## Si2GeN4(010) surface [P21/m], 7.4 Å slab
HSE06@PBE results
IP: 6.71 eV

## MgZnSe2 [R3m], (11-20) surface, 4.1 Å film
HSE06@PBE results
IP: 6.81 eV

## ordered Sn0.5Ge0.5Se [Pmc21], two-dimensional structure, 2 layers thick
DFT (LDA) results
remark: doubtful
IP: 4.89 eV

## rutile titanium dioxide(100) surface [P42/mnm], 6.9 Å slab
optB86b-vdW results
IP: 7.98 eV
observed: TiO2 (P42/mnm): ionisation energy = 7.36 eV (single crystal, (001) face, photoelectron spectroscopy)

## ordered Mg0.25Zn0.75O(010) surface [Amm2], 11.9 Å slab
DFT-PBE results
IP: 5.89 eV

## Sn2MgGe3O6, two-dimensional structure
DFT-PBEsol results
remark: doubtful
IP: 5.35 eV

## AgPS3(010) surface [C2/m], 6.7 Å slab
DFT-PBEsol results
IP: 5.75 eV

## Mg4PBr5(10-10) surface [P-62m], 20.4 Å slab
PBE0@PBE results
IP: 6.49 eV

## Janus PtSSe [P3m1], two-dimensional structure, 2 layers thick
MS2 results
remark: doubtful
IP: 5.89 eV

## In2AlN3, (100) film, about 10 Å thick (on the ordered crystal's own axes)
revTPSS results
IP: 5.14 eV

## AlGaInAs3(11-20) surface [P3m1], 4.1 Å slab
HSE06@PBE results
IP: 5.71 eV

## MoSTe [R3m], two-dimensional structure, 1L
DFT (LDA) results
remark: doubtful
IP: 6.07 eV

## LiP5(100) surface [Pna21], 10.5 Å slab
DFT-PBEsol results
IP: 4.49 eV

## CdI2-type tin diselenide, two-dimensional structure, 4 layers thick
DFT-r2SCAN results
IP: 6.17 eV

## SnZrS4 [P2/m], two-dimensional structure, 2 layers thick
DFT-PBEsol results
IP: 6.53 eV

## karrooite (magnesium dititanate) [Cmcm], (001)-oriented surface, 10.1 Å slab
DFT (LDA) results
IP: 6.44 eV